DFT results

## Be (beryllium) in P63/mmc
DFT-PBEsol results
density of states within about 0.2 eV of the Fermi level: 0.067 states/eV per atom
shear modulus (Hill average): 156.8 GPa
Young's modulus (Hill average): 330.8 GPa
elastic constant C11: 308.8 GPa
elastic constant C12: 32.37 GPa
elastic constant C13: 13.21 GPa
experiment: shear modulus 138 GPa (polycrystal, structural-grade sheet), Young's modulus 287 GPa (293 K), C11 299.4 GPa (hexagonal, single crystal, 75 K), C12 27 GPa (hexagonal, single crystal, 298 K, adiabatic), C13 14 GPa (single crystal, 298 K, adiabatic)

## IrO2 in P42/mnm
SevenNet-0 (machine-learned potential) results
lowest optical phonon at the zone centre (negative if imaginary): 125.1 cm⁻¹

## HfZr3Se8 in P-3m1, biaxially strained by +0.8% in the (0001) plane
GFN1-xTB (tight binding) results
remark: doubtful: it relaxed to a cell whose proportions differ from the given one's by over 8%; without LO-TO splitting
highest zone-center phonon frequency: 213 cm-1

## Pb4Zn2SeTe5 in Pm, -1% uniaxial strain along [100]
DFT-PBE results
longest distance from Se to its first shell of neighbours: 3.166 Å
mean transverse strain: 0.256 %

## TiHf2C2N in I4mm, [110] axis strained uniaxially by -4.5%
DFT-PBEsol results
volume: 11 Å³/atom

## zincblende aluminum nitride, biaxially strained by -1.6% in the (001) plane
PET-OMAD-S+D3(BJ) (machine-learned potential) results
volume: 10 Å³/atom
experiment: unstrained AlN (P63mc): volume 10.43 Å³/atom (diffraction)

## zincblende tantalum monocarbide
optB88-vdW results
elastic constant C44: 93.91 GPa
Poisson's ratio (Hill average): 0.331
longitudinal speed of sound in a polycrystal: 5.466 km/s
transverse speed of sound in a polycrystal: 2.750 km/s
elastic Debye temperature: 380.9 K
experiment: TaC (Fm-3m): Poisson's ratio 0.24 (298 K); TaC (NaCl type, Fm-3m): Debye temperature 459 K (298 K, diffraction, X-ray Debye-Waller factors)

## Hf3Ti2N5 in R-3m
MACE-MPA-0 (machine-learned potential) results
formation energy: -1.8 eV/atom

## Ba2PbGeF12 in C2/m
DFT-PBEsol results
volume: 15 Å³/atom

## KLaHf2O6 in I-42m, -1.5% uniaxial strain along [001]
MACE-MPA-0+D3(BJ) (machine-learned potential) results
volume: 13 Å³/atom

## NbMoO5 in Amm2, biaxially strained by -1.2% in the (001) plane
PET-OMat-S (machine-learned potential) results
energy relative to the unstrained cell: 4.712 meV/atom
mean in-plane stress, positive in tension: -4.526 GPa

## Pb6OTe5 in C2/m, biaxially strained by -2.4% in the (001) plane
DFT-PBE results
longest distance from O to its first shell of neighbours: 2.359 Å
strain normal to the (001) plane: 1.441 %

## FeSb2 in Pnnm
DFT-PBEsol results
net magnetic moment: 0.4 μB/atom

## Li2AgSb in F-43m
PET-MAD-S 1.6 (machine-learned potential) results
volume: 18 Å³/atom
experiment: volume 17.83 Å³/atom (diffraction)

## WPBr in P-6m2
DFT (LDA) results
remark: doubtful: it includes the strain energy of another functional's geometry
formation energy: -0.1 eV/atom

## cubic Laves phase LuAl2
DFT-PBE results
remark: without LO-TO splitting
highest zone-center phonon frequency: 412 cm-1

## ZrTiN2 in R-3m
WC results
remark: doubtful: it includes the strain energy of another functional's geometry
energy relative to the P-6m2 structure: -85.42 meV/atom

## Sc4Se3Te3 in Cm
DFT (LDA) results
density of states at the Fermi level: 0.155 states/eV per atom

## Pd2InSb in Pmma
DFT (r2SCAN) results
density of states within about 0.2 eV of the Fermi level: 0.434 states/eV per atom

## Sc3AlN4 in P21/m, -3.6% biaxial strain in the (001) plane, other dimensions held
DFT (r2SCAN) results
energy relative to the unstrained cell: 54.39 meV/atom
mean in-plane stress, positive in tension: -23.96 GPa

## Cd3Se2Te in P3m1, biaxially strained by +3% in the (0001) plane
DFT-PBEsol results
energy relative to the unstrained cell: 12.93 meV/atom
mean in-plane stress, positive in tension: 2.247 GPa

## HfVSi2 in Cmmm
PET-OMat-S (machine-learned potential) results
lowest optical phonon at the zone centre (negative if imaginary): -38.05 cm⁻¹

## BiCl3 (bismuth trichloride) in Pm-3m, biaxially strained by +1% in the (001) plane
HSEsol results
calculated band gap: 1.6 eV

## NaHgAs in P4/nmm
PBE+D3(BJ) results
density of states within about 0.2 eV of the Fermi level: 0.137 states/eV per atom